ordered W0.25Mo0.75Se2 (Pmm2) was studied in LDA, where its theoretical maximum gap around the Fermi energy equals 0.706 eV and its theoretical occupied-unoccupied gap equals 0.706 eV.
ordered Ge1.5Si1.5N4 (R-3m) was studied in r²SCAN+rVV10, where its theoretical maximum gap around the Fermi energy equals 3.014 eV and its theoretical occupied-unoccupied gap equals 3.014 eV.
A neutral Br interstitial in Ag4Br3Cl (Pm-3m) (32-atom cell) was studied in PBE, where its theoretical maximum gap around the Fermi energy equals 0.791 eV and its theoretical occupied-unoccupied gap equals 0.000 eV.
Within LAK, Pb substituting for In (site 1 of 3) in In3GaP4 (R3m) (1 in 12) is found to have a theoretical maximum gap around the Fermi energy of 0.639 eV and a theoretical occupied-unoccupied gap of 0.000 eV. Experimentally, In0.75Ga0.25P (P63mc) has a band gap of 1.6 eV (nanostructure, 10 K, photoluminescence assigned to band-to-band emission).
ordered Mg0.5Hg0.5S (R3m) was studied in LDA, where its theoretical maximum gap around the Fermi energy equals 0.737 eV and its theoretical occupied-unoccupied gap equals 0.737 eV.
Within HSE06, Sb substituting for Pb (site 3 of 3) in Pb6SeTe5 (P-3m1) (1 in 18) is found to have a theoretical maximum gap around the Fermi energy of 0.821 eV and a theoretical occupied-unoccupied gap of 0.000 eV.
Within HSEsol, a neutral native oxygen interstitial in yavapaiite-type BaSnP2O8 (supercell size: 36 atoms) is found to have a theoretical maximum gap around the Fermi energy of 5.853 eV and a theoretical occupied-unoccupied gap of 5.853 eV. As measured, undoped BaSnP2O8 (C2/m) has an optical gap of 3.65 eV (UV absorption edge, UV-Vis absorption).
Within PBE, an iodine-for-selenium substitution in ordered WS1.5Se0.5 (P3m1) (substitution level 1/4) is found to have a theoretical maximum gap around the Fermi energy of 0.563 eV and a theoretical occupied-unoccupied gap of 0.000 eV.